Simulation summary

When Mn3HgTe4 (P-43m) (at a pressure of 2 GPa) is calculated with GGA-PBE, the largest local magnetic moment (spin contribution) is 4.869 μB.
When InNiBr3 (Pnma) is calculated with DFT-LDA, the largest local magnetic moment (spin contribution) is 1.246 μB.
We ran GGA-PBE on Mn7Ni6Ga13 (R-3m) and found that its largest local magnetic moment (spin contribution) is 2.790 μB.
We ran PBE+U on silver chromium disulfide (R3m) ([0001] axis strained uniaxially by +1%) and found that its largest local magnetic moment (spin contribution) is 3.127 μB. In the lab, unstrained AgCrS2 (R3m) shows an ordered moment of 2.66 μB (for Cr, 1.5 K, neutron powder diffraction).
When tetragonal bismuth ferrite ((001)-plane biaxial strain: +3%, cell clamped out of plane) is calculated with rev-vdW-DF2, the largest local magnetic moment (spin contribution) is 3.719 μB, the strain energy per atom is 17.84 meV/atom and the ⟨σ∥⟩ (tension positive) is 7.119 GPa. As measured, unstrained BiFeO3 (R3c) has an ordered moment of 3.8 μB (for Fe, approximate).
When Co3MnSiO7 (P63) is calculated with r2SCAN meta-GGA, the largest local magnetic moment (spin contribution) is 2.730 μB.
We ran PBE+U on Na4Mn3FeO8 (P2/m) and found that its largest local magnetic moment (spin contribution) is 4.260 μB.
When Mn4Co3AgO12 (R-3) is calculated with PBE+U, the largest local magnetic moment (spin contribution) is 3.710 μB.
We ran rev-vdW-DF2 on MnBi2P2I2 (R-3m) ((0001) plane strained biaxially by -0.5%) and found that its largest local magnetic moment (spin contribution) is 4.051 μB, its strain energy per atom is 0.452 meV/atom and its ⟨σ∥⟩ (tension positive) is -0.426 GPa.
We ran GGA-PBEsol on Ti2CoCu (P4/mmm) ([100], [001] shear strain component = +2.25%) (remark: doubtful) and found that its largest local magnetic moment (spin contribution) is 0.474 μB.
When lanthanum vanadite (Pm-3m) is calculated with HSE03 (remark: doubtful), the largest local magnetic moment (spin contribution) is 1.774 μB. Experiment gives LaVO3 (phase not stated) an ordered moment of 1.3 μB (for V, C-type antiferromagnetic phase, approximate).
When nickel gallium sulfide (C2/m) ([010] axis strained uniaxially by +0.5%) is calculated with rev-vdW-DF2, the largest local magnetic moment (spin contribution) is 1.059 μB, the strain energy per atom is 0.111 meV/atom and the applied uniaxial stress (σ > 0 for tension) is 0.523 GPa.
We ran r2SCAN meta-GGA on CdZn3Ni8O16 (P-4m2) and found that its largest local magnetic moment (spin contribution) is 1.130 μB.
When ScBi2FeO6 (R3) ((0001) plane strained biaxially by -1%) is calculated with HSE06 hybrid DFT, the largest local magnetic moment (spin contribution) is 4.201 μB.
When Li4Ag2Mn2O7 (C2) is calculated with r2SCAN meta-GGA, the largest local magnetic moment (spin contribution) is 3.800 μB.
When VNbO4 (P-4m2) is calculated with r2SCAN meta-GGA, the largest local magnetic moment (spin contribution) is 1.811 μB.
We ran GGA-PBE on La2MnAlO6 (P4/mmm) (at a pressure of 10 GPa) (remark: doubtful) and found that its largest local magnetic moment (spin contribution) is 3.088 μB.
When LaMnF7 (P21) is calculated with r2SCAN meta-GGA, the largest local magnetic moment (spin contribution) is 2.800 μB.
We ran GGA-PBE on MnTl3Al2 (P321) and found that its largest local magnetic moment (spin contribution) is 3.940 μB.
When KFeTe2 (C2/c) ((010) plane strained biaxially by +1.5%) is calculated with GGA-PBEsol, the largest local magnetic moment (spin contribution) is 2.885 μB.
When La2FeSiO6 (P-1) is calculated with r2SCAN meta-GGA, the largest local magnetic moment (spin contribution) is 3.610 μB.
When Ba2Mn2NiF10 (C2/m) is calculated with r2SCAN meta-GGA, the largest local magnetic moment (spin contribution) is 4.610 μB.
We ran GGA-PBEsol on Cd2MnZnTe4 (Cm) and found that its largest local magnetic moment (spin contribution) is 4.423 μB.
We ran GGA-PBE on La8Rh2Co3 (Pm-3m) and found that its largest local magnetic moment (spin contribution) is 0.000 μB.